| Formula | Symmetry | System | Functional | Remark | Result | experiment |
|---|---|---|---|---|---|---|
| rhombohedral MgGeO3 | #146 | (0001) biaxial strain, ε = -3.6% | r²SCAN | doubtful | reciprocal of the direction-averaged inverse hole effective mass 1.881 m_0 | - |
| trigonal NaTlZn2P2 | #164 | - | r²SCAN | without LO-TO splitting | highest Γ-point phonon frequency 354 cm⁻¹ | - |
| trigonal Ga3PAsSb | #156 | ε_[0001] = -1%, uniaxial | r²SCAN | - | average volume per atom 23.7 A^3/atom | - |
| tetragonal Lu4SbSe3 | #139 | - | r²SCAN | - | elastic stiffness constant C33 209.1 GPa; elastic stiffness constant C44 21.20 GPa; Poisson's ratio (Hill) 0.295; polycrystalline P-wave velocity 3.842 km s⁻¹; transverse wave speed c_T in a polycrystalline solid 2.073 km s⁻¹; elastic-constant Debye temperature T_D 240.0 K | - |
| Cr2TaWN4 | P3m1 | - | PET-OMat-S (machine-learned potential) | - | bulk modulus K 230 GPa | - |
| monoclinic Mg2ScMoO6 | #12 | - | r²SCAN | - | heat of formation -2.81 eV/atom | - |
| monoclinic KAuPSe3 | #12 | uniaxially strained by +2.4% along [100], zero transverse strain | ωB97X | - | computed direct gap E_g,dir 6.541 eV | unstrained KAuPSe3 (C2/m): band gap 1.93 eV (powder, 295 K, diffuse reflectance absorption edge) |
| LaAgOSe | P4/nmm | - | GGA-PBEsol | - | reciprocal of the direction-averaged inverse hole effective mass 0.430 m_0 | - |